Computed values

Ag₄InBi (F-43m), Al incorporated on the In sublattice, site fraction 1/4
functional: B1WC
remark: doubtful
theoretical widest gap in the density of states around E_F: 0.388 eV
theoretical occupied-unoccupied gap: 0.388 eV

Mg₂CdZnTe₄ (I-42m), neutral Cd vacancy, 32-atom supercell
functional: r²SCAN
remark: doubtful: the moment doesn't fit the electron count, so bands are partly filled on this k-mesh
theoretical widest gap in the density of states around E_F: 1.649 eV
theoretical occupied-unoccupied gap: 0.000 eV

Ga₃Al₃P₂As₄ (Pmm2), Si incorporated on the As sublattice (next to 1 Al and 3 Ga), dopant: Si, 12.5%
functional: SG4
theoretical widest gap in the density of states around E_F: 0.748 eV
theoretical occupied-unoccupied gap: 0.000 eV

ScIn₂AlN₄ (R3m)
functional: DD-r²SCANH
theoretical widest gap in the density of states around E_F: 2.984 eV
theoretical occupied-unoccupied gap: 2.984 eV

LuBiO₃ (R3c), Sb incorporated on the Bi sublattice, dopant: Sb, 25%
functional: r²SCAN+SOC
theoretical widest gap in the density of states around E_F: 3.335 eV
theoretical occupied-unoccupied gap: 3.335 eV

CaF2 (Pnma)
functional: evGW0@r²SCAN
theoretical widest gap in the density of states around E_F: 11.68 eV
theoretical occupied-unoccupied gap: 11.68 eV
measured: CaF2 (fluorite, Fm-3m): band gap = 12.0 eV

triclinic CuWO₄ (P-1), Bi incorporated on the W sublattice, site fraction 1/4
functional: HSE
remark: not the ground state; doubtful
theoretical widest gap in the density of states around E_F: 1.337 eV
measured: undoped CuWO4 (P-1): band gap = 2.25 eV

Na₃Tl₂Br₅ (C2/m)
functional: HSE
theoretical widest gap in the density of states around E_F: 4.270 eV
theoretical occupied-unoccupied gap: 4.270 eV

TiI₂O₇ (Cmc2₁)
functional: DD-RSH-CAM
theoretical widest gap in the density of states around E_F: 4.526 eV
theoretical occupied-unoccupied gap: 4.526 eV

AgHg₂InS₄ (I-42m), neutral Kr interstitial defect, 32-atom supercell
functional: HSE
theoretical widest gap in the density of states around E_F: 1.011 eV
theoretical occupied-unoccupied gap: 1.011 eV

TlNbOF4 (C2), Ge substituting for Nb, 1 in 4
functional: DD-RSH-CAM
remark: doubtful
theoretical widest gap in the density of states around E_F: 5.651 eV

CaI₂ (R-3m)
functional: r²SCAN+D3(BJ)
theoretical widest gap in the density of states around E_F: 3.906 eV
theoretical occupied-unoccupied gap: 3.906 eV
measured: CaI2 (P-3m1): band gap = 6.0 eV

In₆Ga₂PtO₈ (Fm-3m), Cd incorporated on the In sublattice, site fraction 1/12
functional: LC-ωPBE
theoretical widest gap in the density of states around E_F: 4.698 eV
total spin moment per cell: 1 μB
maximum spin magnetic moment on a single atom: 0.083 μB

Ta₄Ni₅Sn₅ (I-4)
functional: r²SCAN
theoretical widest gap in the density of states around E_F: 0.629 eV
theoretical occupied-unoccupied gap: 0.629 eV

TiRhCuSn (F-43m), neutral Cu vacancy, 32-atom supercell
functional: HSE
theoretical widest gap in the density of states around E_F: 0.328 eV
theoretical occupied-unoccupied gap: 0.000 eV

Cs₂LiTlCl₆ (Fm-3m)
functional: HSE
theoretical widest gap in the density of states around E_F: 3.422 eV
theoretical occupied-unoccupied gap: 2.860 eV

Cd₄Se₃Te (Pc), S incorporated on the Se sublattice (site 1 of 3), site fraction 1/12
functional: revPBE0
theoretical widest gap in the density of states around E_F: 2.192 eV
theoretical occupied-unoccupied gap: 2.192 eV

Ge₅Si₇ (P2)
functional: HSE
theoretical widest gap in the density of states around E_F: 1.031 eV
theoretical occupied-unoccupied gap: 1.031 eV

In₂GaSe₃ (C2/m), Si incorporated on the Ga sublattice, site fraction 1/6
functional: HSE06+D3(BJ)
theoretical widest gap in the density of states around E_F: 1.493 eV
theoretical occupied-unoccupied gap: 0.000 eV

HfTiO₄ (Pnc2)
functional: HISS
theoretical widest gap in the density of states around E_F: 5.686 eV
theoretical occupied-unoccupied gap: 5.686 eV
measured: HfTiO4 (orthorhombic, Pbcn): optical gap = 3.42 eV (film, as deposited, indirect allowed transition, XPS Hf:Ti 0.48:0.52, optical absorption)

RbK₄CuO₂Se (P4/mmm)
functional: LDA+U
theoretical widest gap in the density of states around E_F: 1.562 eV
theoretical occupied-unoccupied gap: 1.562 eV

BaGe₂ (Pnma), K incorporated on the Ba sublattice (9-fold site), site fraction 1/16
functional: HSE
theoretical widest gap in the density of states around E_F: 0.990 eV
theoretical occupied-unoccupied gap: 0.000 eV
measured: undoped BaGe2 (orthorhombic, Pnma): band gap = 1.0 eV

Na₂B₂Se₇ (P-1)
functional: vdW-DF2
theoretical widest gap in the density of states around E_F: 1.643 eV
theoretical occupied-unoccupied gap: 1.643 eV

Pb₇S₄Se₃ (P1)
functional: HSE
theoretical widest gap in the density of states around E_F: 0.674 eV
theoretical occupied-unoccupied gap: 0.674 eV

Ca₂LaBiO₆ (R-3), S incorporated on the O sublattice, dopant: S, 2.38%
functional: r²SCAN
theoretical widest gap in the density of states around E_F: 2.397 eV
theoretical occupied-unoccupied gap: 2.397 eV

LiSc₂RuO₆ (P2₁/c)
functional: HSEsol
remark: not the ground state
theoretical widest gap in the density of states around E_F: 1.913 eV
theoretical occupied-unoccupied gap: 1.913 eV
maximum spin magnetic moment on a single atom: 1.790 μB

cooperite (PtS), Mg incorporated on the Pt sublattice, dopant: Mg, 12.5%
functional: DD-r²SCANH
theoretical widest gap in the density of states around E_F: 1.095 eV
theoretical occupied-unoccupied gap: 1.095 eV
measured: undoped PtS (P42/mmc): band gap = 1.4 eV (powder, diffuse reflectance)

chalcopyrite MgSiAs2 (I-42d), Pb substituting for Mg, 1 in 10
functional: HISS
theoretical widest gap in the density of states around E_F: 0.897 eV
theoretical occupied-unoccupied gap: 0.744 eV
measured: undoped MgSiAs2 (I-42d): band gap = 1.83 eV

GdTaO4 (P2/c), Ti substituting for Ta, 12.5% Ti
functional: HSE
theoretical widest gap in the density of states around E_F: 4.584 eV
theoretical occupied-unoccupied gap: 0.364 eV
total spin moment per cell: 55 μB
maximum spin magnetic moment on a single atom: 6.936 μB

SrZnO2 (P3121), P substituting for O, 1 in 18
functional: HSE
remark: doubtful
theoretical widest gap in the density of states around E_F: 1.530 eV
measured: SrZnO2 (Pnma): band gap = 3.95 eV (nanostructure, optical absorption edge)

Na₃Ca₃AlSb₄ (P6₃mc), Bi incorporated on the Ca sublattice, site fraction 1/12
functional: HSE
theoretical widest gap in the density of states around E_F: 0.517 eV
theoretical occupied-unoccupied gap: 0.000 eV

Zn₁₀STe₉ (P1), neutral Te vacancy (site 6 of 9), 40-atom supercell
functional: GW (G0W0@r²SCAN)
theoretical widest gap in the density of states around E_F: 1.629 eV
theoretical occupied-unoccupied gap: 1.629 eV